formula & space group & system & functional & result & experimental value \\
\hline
LiYF4 (lithium yttrium fluoride) & #88 & temperature: 300 K & r²SCAN & lattice contribution to the thermal conductivity parallel to a 5.3 W/m·K; κ_ph ∥ b 5.3 W/m·K; κ_lat (c axis) 6.6 W/m·K & thermal conductivity = 7.2 W/(m K) (single crystal, in the basal plane), thermal conductivity = 7.2 W/(m K) (along c, 300 K) \\
K4IrO4 (potassium iridium oxide) & #12 & - & r²SCAN & root-mean-square displacement of K along one axis at 0 K 0.060 Å; root-mean-square displacement of Ir along one axis at 0 K 0.032 Å; root-mean-square displacement of O along one axis at 0 K 0.068 Å & - \\